tetragonal C3HfTi2 [I4/mmm, tetragonal] | PBEsol | theoretical density 7.978 g cm⁻³ | mean NN distance 2.138 angstrom | lattice constant a 3.129 angstrom | cell parameter along the c axis 13.19 angstrom | ⟨d_NN⟩ (Hf site, 6-fold coordination) 2.227 angstrom
cubic Co2PbV [Fm-3m, cubic] | PBE | theoretical density 10.87 g cm⁻³ | mean NN distance 2.652 angstrom | lattice constant a 6.125 angstrom | ⟨d_NN⟩ (Pb site, 8-fold coordination) 2.652 angstrom
2H-gold | PBEsol | theoretical density 19.24 g cm⁻³ | mean NN distance 2.859 angstrom | lattice constant a 2.859 angstrom | cell parameter along the c axis 4.802 angstrom | ⟨d_NN⟩ (Au site, 12-fold coordination) 2.886 angstrom; vs measured: a = 2.9, c = 4.88 Å (diffraction); Au (Fm-3m): density = 19.32 g/cm³ (cast)
cubic lead(II) zirconate [Pm-3m, cubic], Pmmm initial structure | PBEsol | theoretical density 8.144 g cm⁻³ | mean NN distance 2.238 angstrom | lattice constant a 4.134 angstrom | shortest interatomic distance involving Pb 2.923 angstrom; vs measured: density = 7.9826 g/cm³ (cubic perovskite, 520 K, X-ray density from lattice constant), a = 4.161 Å (cubic perovskite, 520 K)
GaBSb2 [P3m1] | PBE | theoretical density 5.647 g cm⁻³ | mean NN distance 2.408 angstrom | lattice constant a 4.028 angstrom | cell parameter along the c axis 6.783 angstrom | ⟨d_NN⟩ (B site, 4-fold coordination) 2.400 angstrom
Ni2FeCo [Pmm2] | PBE | theoretical density 8.697 g cm⁻³ | mean NN distance 2.488 angstrom | lattice constant a 2.501 angstrom | unit-cell parameter b 4.056 angstrom | cell parameter along the c axis 4.370 angstrom | ⟨d_NN⟩ (Ni site, 12-fold coordination) 2.500 angstrom
rhombohedral LiO6RbTa2 [R32, rhombohedral] | PBE | theoretical density 7.184 g cm⁻³ | mean NN distance 2.131 angstrom | lattice constant a 5.629 angstrom | cell parameter along the c axis 13.90 angstrom | ⟨d_NN⟩ (Rb site, 12-fold coordination) 2.829 angstrom
ZrGe2SiO8 [C2] | PBEsol | theoretical density 3.211 g cm⁻³ | mean NN distance 1.714 angstrom | lattice constant a 7.405 angstrom | unit-cell parameter b 7.348 angstrom | cell parameter along the c axis 7.463 angstrom | β angle of the conventional unit cell 90.51 deg